Compound, Symmetry, System, Method, Remark, Result, measured
CsPbIrH6, No. 156, "neutral V(Pb), supercell of 72 atoms", r²SCAN0, -, calculated largest energy gap near the Fermi level 1.691 eV, -
α-vanadium pentoxide, -, -, DD-RSH-CAM, -, calculated largest energy gap near the Fermi level 4.726 eV; calculated gap between the highest occupied and lowest unoccupied levels 4.726 eV, "optical gap 2.35 eV (layered bulk V2O5, optical measurement from earlier literature)"
Sr2Mn2OSe2F2, No. 139, "S(Se), 1 of 8 replaced", DFT (PBEsol), -, calculated largest energy gap near the Fermi level 0.204 eV; calculated gap between the highest occupied and lowest unoccupied levels 0.204 eV, -
KZnSb, No. 187, "neutral V(K), supercell of 24 atoms", hybrid DFT (HSE06), -, calculated largest energy gap near the Fermi level 1.252 eV; calculated gap between the highest occupied and lowest unoccupied levels 0.000 eV, -
Fe3Al2Si3, No. 2, -, hybrid DFT (HSE06), -, calculated largest energy gap near the Fermi level 0.996 eV; calculated gap between the highest occupied and lowest unoccupied levels 0.996 eV, "band gap 0.18 eV (polycrystal, Arrhenius plot of resistivity)"
CaSc4NiO8, No. 160, "neutral V(Ni), supercell of 56 atoms", hybrid DFT (HSE06), doubtful, calculated largest energy gap near the Fermi level 2.326 eV, -
Zr2SnS6, P-3m1, "Te substituting for S (site 3 of 3), 1 in 24", HSE06+D3, -, calculated largest energy gap near the Fermi level 1.132 eV; calculated gap between the highest occupied and lowest unoccupied levels 1.132 eV, -
NaCrSe2, No. 160, -, hybrid DFT (HSE06), -, calculated largest energy gap near the Fermi level 1.331 eV; calculated gap between the highest occupied and lowest unoccupied levels 1.331 eV; maximum atom-resolved spin moment 3.176 Bohr magnetons, "NaCrSe2 (R-3m): ordered moment 2.36 μB (for Cr, powder neutron diffraction)"